Task: estimate the r2SCAN+D4 result for CsKH₂ (space group R3m) (remark: without LO-TO splitting).
Answer: highest phonon wavenumber at q = 0 (without LO–TO splitting) 773 cm^-1

Task: estimate the HSE06+BSE result for AlBN2 (space group Pmn21).
Answer: exciton binding energy (lowest direct state) 0.352 eV and refractive index at 589 nm including excitonic effects 2.197

Task: estimate the HSE result for CsKAgSb (space group P2₁/m) (ε_biax = -3.6% in the (001) plane, all other strains zero).
Answer: calculated VBM–CBM gap 1.6 eV

Q: What does r²SCAN give for Hg4Se3S (space group Amm2) (-1.5% uniaxial strain along [010]) (remark: without LO-TO splitting)?
A: The highest phonon wavenumber at q = 0 (without LO–TO splitting) is 233 cm^-1.

Q: What does r²SCAN give for Pd₂Au₂Zn (space group I4/mmm)?
A: The formation energy from the elements is -0.3 eV atom⁻¹.

Q: What does PET-OMAD-S (machine-learned potential) give for Nb₂Mo₃ (space group R3̄m) (pressure: 6 GPa)?
A: The V/N is 16 Å³/atom.

Q: What does r²SCAN give for BaCaPtO₃ (space group C2/m)?
A: The formation energy from the elements is -2.2 eV atom⁻¹.

Q: What does vdW-DF2 give for VPt (space group P4/mmm) (+3% biaxial strain in the (100) plane)?
A: The V/N is 16 Å³/atom.
As measured, unstrained VPt (P4/mmm) has a volume of 14.08 Å³/atom (diffraction).

Task: estimate the r²SCAN result for LaScN2 (space group Cmmm) (on the lattice of YScN2).
Answer: avg. NN distance r_NN 2.206 Å and mean La-site bond distance (CN = 6) 2.423 Å

Task: estimate the r2SCAN+D3(BJ) result for Zr2GeAsTe2 (space group P-4m2).
Answer: formation energy from the elements -1.0 eV atom⁻¹

Q: What does MGGAC give for CsNaOsO₄ (space group I4̄) (ε_biax = -1.5% in the (100) plane, all other strains zero)?
A: The calculated VBM–CBM gap is 1.7 eV.

Task: estimate the DFT-LDA result for CdZn3TeSSe2 (space group Amm2).
Answer: Hill shear modulus 23.70 GPa, polycrystalline Young's modulus (Hill) 63.09 GPa, highest Γ-point phonon frequency of the simulation cell 272.6 cm^-1, Poisson's ratio (Voigt–Reuss–Hill average) 0.331, polycrystalline longitudinal elastic wave velocity v_l 4.127 km s⁻¹ and aggregate shear-wave velocity V_S 2.074 km s⁻¹

Q: What does r²SCAN give for ZnSnCl₆ (space group R3̄)?
A: The static dielectric constant is 16.

Q: What does EAM (force field) give for AgTaW₂Mo₄ (space group P4/mmm)?
A: The V/N is 16 Å³/atom.

Task: estimate the r2SCAN+rVV10 result for GeBi₂Te₄ (space group R3̄m) (uniaxially strained by -0.5% along [0001]).
Answer: calculated direct band gap 0.840 eV
Experimentally, unstrained GeBi2Te4 (R-3m) has a band gap of 0.18 eV.

Task: estimate the r²SCAN result for CdZn₃S₃Te (space group Cm) (remark: doubtful).
Answer: hole effective mass (harmonic mean over directions) 0.465 m_e

Q: What does LDA+SOC give for V₆ZnAu (space group Pm3̄)?
A: The near-Fermi-level density of states (DOS, window half-width ≈ 0.2 eV) is 1.775 states/eV per atom, the highest spin magnetic moment among all atomic sites is 0.163 μ_B and the largest magnitude of the atomic orbital moment μ_L is 0.005 μ_B.

Q: What does r2SCAN+D3(BJ) give for In2Ga2S3Se (space group Cm)?
A: The lowest optical phonon frequency at Γ (imaginary shown as negative) is 53.86 cm^-1.

Task: estimate the GGA-PBEsol result for TiNbPtAl₃ (space group Amm2) (remark: without LO-TO splitting).
Answer: highest phonon wavenumber at q = 0 (without LO–TO splitting) 366 cm^-1

Q: What does r²SCAN give for GaAl₃N₃P (space group Amm2) (uniaxially strained by -1.5% along [010])?
A: The V/N is 13 Å³/atom.

Task: estimate the PET-MAD-S 1.6 (machine-learned potential) result for AgMgSn (space group I4mm) (remark: without LO-TO splitting).
Answer: highest phonon wavenumber at q = 0 (without LO–TO splitting) 194 cm^-1

Q: What does GGA-PBEsol give for CoSn₂ (cobalt distannide) (space group Fm3̄m)?
A: The V/N is 19 Å³/atom.
In the lab, CoSn2 (I4/mcm) shows a volume of 18.42 Å³/atom (diffraction).

Task: estimate the GGA-PBEsol result for BaSi₂ (barium disilicide) (space group P6/mmm) (+1% strain along [112̄0], no Poisson relaxation) (remark: without LO-TO splitting).
Answer: highest phonon wavenumber at q = 0 (without LO–TO splitting) 427 cm^-1
Experimentally, BaSi2 (orthorhombic, Pnma) has a highest zone-centre phonon of 486 cm⁻¹ (film, Raman microscopy).

Task: estimate the CAM-B3LYP result for HfSnSSe3 (space group P3m1) (at 1 GPa).
Answer: calculated direct band gap 4.610 eV

Q: What does GGA-PBEsol give for TlIrTe₂ (space group P3̄m1)?
A: The lowest optical phonon frequency at Γ (imaginary shown as negative) is 36.27 cm^-1.

Task: estimate the HISS result for FePd₃ (space group R3̄m).
Answer: V/N 14 Å³/atom

Q: What does HSE give for Ba₃SnS₄O (space group R3m)?
A: The density is 4.080 g/cm³, the avg. NN distance r_NN is 2.503 Å, the unit-cell parameter a is 9.428 Å, the c lattice constant is 10.71 Å and the average distance from the Sn site to its first coordination shell is 1.972 Å.

Q: What does GGA-PBEsol give for Cd₂Ge₂PSbAs₂ (space group C2)?
A: The V/N is 26 Å³/atom.

Q: What does PET-OMat-S+D3(BJ) (machine-learned potential) give for RbK₅P₂ (space group P3m1) (-1.5% (0001) biaxial strain)?
A: The V/N is 34 Å³/atom.

Q: What does r2SCAN+D3(BJ) give for GaBrI₂ (space group P1̄)?
A: The formation energy from the elements is -0.9 eV atom⁻¹.

Task: estimate the r2SCAN+D3(BJ) result for Ga₈TeSe₇ (space group P3m1).
Answer: hole effective mass (harmonic mean over directions) 0.284 m_e

Task: estimate the DFT-LDA result for La₂YO₃ (space group P3̄m1) (+2.4% (0001) biaxial strain).
Answer: near-Fermi-level density of states (DOS, window half-width ≈ 0.2 eV) 0.417 states/eV per atom, energy difference ΔE with respect to the unstrained lattice 10.34 meV per atom and mean in-plane stress σ_∥ (positive = tensile) 4.810 GPa